Computed values

Rb₂SeBr₄ in I4/mmm ((110) in-plane biaxial strain of +2%) was studied in SevenNet-l3i5 (machine-learned potential), where its atomic volume equals 42.5 Å³/atom.
Within DFT (PBEsol), MoNb₂Ti in Fm3̄m is found to have an atomic volume of 16.4 Å³/atom.
Ir₄Nb in I4/m was studied in DFT (PBEsol), where its atomic volume equals 14.6 Å³/atom.
Within TM, MgSn2S3 in P-3m1 is found to have an atomic volume of 21.9 Å³/atom.
Within PET-OMAD-S (machine-learned potential), Ge₂Si₃C₃ in P3m1 is found to have an atomic volume of 12.8 Å³/atom.
Within rev-vdW-DF2, HgPbS₂ in Amm2 is found to have an atomic volume of 24.7 Å³/atom.
ordered Sc₀.₇₅Al₀.₂₅N in I4/mmm ((001) in-plane biaxial strain of -0.5%) was studied in vdW-DF-cx, where its atomic volume equals 10.6 Å³/atom.
Within SCAN, SnNiAuIn in P3m1 is found to have an atomic volume of 19.1 Å³/atom.
ZnHgMg₂Se₄ in R3m was studied in DFT (LDA), where its atomic volume equals 25.1 Å³/atom.
PdBi₂ in I4/mmm was studied in DFT (PBEsol), where its atomic volume equals 24.1 Å³/atom. Experiment gives it a volume of 24.46 Å³/atom (diffraction).
ZnHgCd₂Se₄ in I4̄ was studied in hybrid DFT (HSE06), where its atomic volume equals 27.6 Å³/atom.
Cr₂V in I4/mmm was studied in PET-OMAD-S (machine-learned potential), where its atomic volume equals 11.6 Å³/atom.
Within r2SCAN+SOC, Ir₂LaSiAs in I4mm is found to have an atomic volume of 18.0 Å³/atom.
Within PET-OMat-S (machine-learned potential), yttrium vanadate in P2/c is found to have an atomic volume of 12.1 Å³/atom. In experiments on YVO4 (I41/amd), the volume is 13.28 Å³/atom (diffraction).
Within r2SCAN+rVV10, NiSi2 in Fm-3m is found to have an atomic volume of 12.9 Å³/atom. In the lab, NiSi2 (Fm-3m) shows a volume of 13.17 Å³/atom (diffraction).
Within revTPSS, Al₄GaAuSc in P4/mmm is found to have an atomic volume of 17.6 Å³/atom.